DFT results

Task: estimate the DFT (r2SCAN) result for Hg5MgSe6 (R32, no. 155).
Answer: lattice parameter a 7.808 Å, unit cell dimension c 19.75 Å, theoretical density 7.171 g/cm³ and average distance from each atom to its closest neighbor 2.620 Å

Task: estimate the DFT (r2SCAN) result for CoHfGe (Pnma, no. 62) (-1.2% biaxial strain in the (001) plane).
Answer: lattice parameter a 6.367 Å, cell length b 3.840 Å, unit cell dimension c 7.207 Å, theoretical density 11.69 g/cm³, average distance from each atom to its closest neighbor 2.482 Å and minimum first-shell coordination distance d_min of Co 2.363 Å

Experiment gives UBC (Cmcm) a = 3.59, b = 11.978, c = 3.347 Å (X-ray diffraction, on the paper's own axes).
Q: What does DFT (r2SCAN) give for UBC (Cmcm) (+0.8% biaxial strain in the (001) plane)?
A: The lattice parameter a is 3.648 Å, the cell length b is 12.01 Å, the unit cell dimension c is 3.269 Å, the theoretical density is 12.10 g/cm³, the average distance from each atom to its closest neighbor is 1.839 Å and the minimum first-shell coordination distance d_min of B is 1.581 Å.

Q: What does DFT (r2SCAN) give for Al5LiIr6 (Cmmm, no. 65) (+0.5% uniaxial strain along [001])?
A: The lattice parameter a is 4.198 Å, the cell length b is 12.59 Å, the unit cell dimension c is 5.997 Å, the theoretical density is 13.57 g/cm³, the average distance from each atom to its closest neighbor is 2.561 Å and the minimum first-shell coordination distance d_min of Li is 2.585 Å.

Measurements on BiSBr (Pnma) find a = 8.02, b = 4.01, c = 9.7 Å (diffraction, on the paper's own axes). Measurements on unstrained BiSBr (Pnma) find a density of 6.83 g/cm³ (298 K, X-ray).
Task: estimate the r2SCAN+D3(BJ) result for demicheleite-(Br) (BiSBr) (+1.2% biaxial strain in the (010) plane).
Answer: lattice parameter a 8.334 Å, cell length b 4.037 Å, unit cell dimension c 9.974 Å, theoretical density 6.352 g/cm³, average distance from each atom to its closest neighbor 2.747 Å and minimum first-shell coordination distance d_min of Bi 2.606 Å

Task: estimate the DFT (r2SCAN) result for Mo5Ta3 (Imm2, no. 44).
Answer: lattice parameter a 3.204 Å, cell length b 4.522 Å, unit cell dimension c 18.16 Å, theoretical density 12.91 g/cm³ and average distance from each atom to its closest neighbor 2.738 Å

Task: estimate the DFT (r2SCAN) result for NiCo3Lu2Si4 (C222, no. 21).
Answer: lattice parameter a 5.393 Å, cell length b 9.608 Å, unit cell dimension c 5.394 Å, theoretical density 8.291 g/cm³ and average distance from each atom to its closest neighbor 2.382 Å

Q: What does DFT (r2SCAN) give for Al4Pt2Mo2Ta (C222, no. 21) (at 4 GPa)?
A: The lattice parameter a is 4.709 Å, the cell length b is 8.392 Å, the unit cell dimension c is 6.922 Å, the theoretical density is 10.57 g/cm³, the average distance from each atom to its closest neighbor is 2.620 Å and the mean Ta-site bond distance (CN = 10) is 2.763 Å.

Task: estimate the hybrid DFT (HSE06) result for Cu2BeGeS4 (I-4, no. 82) (-1.5% biaxial strain in the (001) plane).
Answer: lattice parameter a 5.168 Å, unit cell dimension c 10.22 Å, theoretical density 4.101 g/cm³, average distance from each atom to its closest neighbor 2.168 Å, minimum first-shell coordination distance d_min of Be 2.104 Å and longest Be–neighbour distance in the first coordination sphere 2.104 Å

Task: estimate the DFT (r2SCAN) result for In3Ni5 (Cmmm, no. 65).
Answer: lattice parameter a 6.969 Å, cell length b 8.003 Å, unit cell dimension c 3.989 Å, theoretical density 9.521 g/cm³, average distance from each atom to its closest neighbor 2.598 Å and minimum first-shell coordination distance d_min of Ni 2.563 Å

Q: What does r2SCAN+rVV10 give for C6Cl4S6Ru2 (C2/m, no. 12) (at 2 GPa)?
A: The lattice parameter a is 12.45 Å, the cell length b is 8.027 Å, the unit cell dimension c is 8.452 Å, the theoretical density is 2.434 g/cm³ and the average distance from each atom to its closest neighbor is 1.765 Å.

Task: estimate the DFT-PBEsol result for GaMn4C2As (P-6m2, no. 187) (no spin).
Answer: lattice parameter a 2.930 Å, unit cell dimension c 11.49 Å, theoretical density 7.551 g/cm³ and average distance from each atom to its closest neighbor 2.088 Å

In experiments on TaLuO4 (phase not stated), the density is 9.75 g/cm³.
Task: estimate the DFT (r2SCAN) result for TaLuO4 (Cmc21, no. 36).
Answer: lattice parameter a 3.819 Å, cell length b 15.31 Å, unit cell dimension c 5.360 Å, theoretical density 8.900 g/cm³ and average distance from each atom to its closest neighbor 1.994 Å

Task: estimate the DFT-PBEsol result for PtSn2NbTe7Se (Pm, no. 6) (-0.75% uniaxial strain along [001]).
Answer: lattice parameter a 5.770 Å, cell length b 8.027 Å, unit cell dimension c 7.226 Å, theoretical density 7.431 g/cm³, average distance from each atom to its closest neighbor 2.697 Å and minimum first-shell coordination distance d_min of Sn 2.760 Å

Q: What does DFT (r2SCAN) give for Ca6Sc2O (Fm-3m)?
A: The lattice parameter a is 10.40 Å, the theoretical density is 2.046 g/cm³ and the average distance from each atom to its closest neighbor is 2.732 Å.

Q: What does DFT (r2SCAN) give for NiIr2W3 (P4/mmm, no. 123)?
A: The lattice parameter a is 2.735 Å, the unit cell dimension c is 11.49 Å, the theoretical density is 19.22 g/cm³ and the average distance from each atom to its closest neighbor is 2.691 Å.